Crystal	Space group	System	Method	Remark	Result	lab value
ZnAl	P6̄m2	-	r²SCAN	-	calculated bandgap 0.00 eV	-
CuAu6Al2	P-62m	(11-21) surface, slab: large	r²SCAN	-	energy of hydrogen adsorption with the regularized-restored SCAN (r²SCAN) functional -0.06 eV	-
WO₂	R3m	-	r2SCAN+D4	-	volumetric mass density 10.40 g/cm3	WO2 (monoclinic, P21/c): density = 10.82 g/cm³ (X-ray density)
ordered GeSe₀.₅S₀.₅	P6̄	-	HSE06	-	calculated direct band gap 1.59 eV; calculated electronic band gap Eg with SOC included 1.40 eV; volumetric mass density 3.33 g/cm3; energy relative to competing phases 61 meV per atom	GeSe0.5S0.5 (alloy, Pnma): smallest direct gap = 1.38 eV (polarised absorption and photoreflectance), band gap = 1.28 eV (optical absorption)
K₂Mo₃O₁₀	C2/c	-	r²SCAN	-	volumetric mass density 3.57 g/cm3; energy relative to competing phases 8 meV per atom; energy of cohesion 5.34 eV per atom	density = 3.6 g/cm³ (single crystal, experimental density, direct density measurement)
ordered Ba₀.₅Sr₁.₅FeTiO₆	P4/mmm	-	r2SCAN+U	the magnetic order is undecided	maximum on-site magnetic moment 3.51 μB; saturation magnetisation μ_0M_s 0.39 T; modulus of the electron spin polarization P(EF) 71 %; lowest energy among non-FM spin configurations, referenced to FM 1 meV per magnetic atom	-
ThTaN3	Pnma	-	r²SCAN	-	volumetric mass density 11.54 g/cm3; energy relative to competing phases -174 meV per atom; energy of cohesion 7.36 eV per atom	-
Ca₄UON₄	I4/m	-	r²SCAN	-	elastic shear modulus 74 GPa; E-modulus 182 GPa	-
La2RhO4	I4/mmm	-	r²SCAN	-	maximum on-site magnetic moment 0.70 μB; saturation magnetisation μ_0M_s 0.00 T; modulus of the electron spin polarization P(EF) 0.00 %; lowest energy among non-FM spin configurations, referenced to FM -5 meV per magnetic atom	-
Li₂BiTaO₆	R3	-	HSE06	-	calculated direct band gap 3.00 eV; calculated electronic band gap Eg with SOC included 2.97 eV	-
Sc₁₅Zr₂₁B₄C₃₆	P4mm	(110) face	r²SCAN	-	energy of fluorine adsorption with the regularized-restored SCAN (r²SCAN) functional -2.20 eV	-
Cs₂Te	Pnma	-	r²SCAN	-	optical dielectric constant calculated with r2SCAN 4.09	-
CoNiBeSi	F4̄3m	-	r²SCAN	-	elastic shear modulus 125 GPa; E-modulus 315 GPa	-
ordered RhIn₀.₅Ga₀.₅	P4/mmm	-	r²SCAN	-	elastic shear modulus 75 GPa; E-modulus 198 GPa	-
Ca₄Ti₃O₁₀	Pmc2₁	(100) face	r²SCAN	-	surface energy 0.92 J/m2	-
Ba₂SrAs₂S₆	Cc	-	r²SCAN	-	energy separation to the next conduction band at the CBM 0.28 eV; smallest separation ΔE_min to the next band for near-edge hole states 0.00 eV; smallest principal effective mass of holes 2.18 m0; hole effective mass in the heaviest direction 8.83 m0; energy separation between the VBM and the opposite-spin valence band edge 0.00 eV; energy separation between the highest and second-highest valence bands at the VBM k-point 0.15 eV	-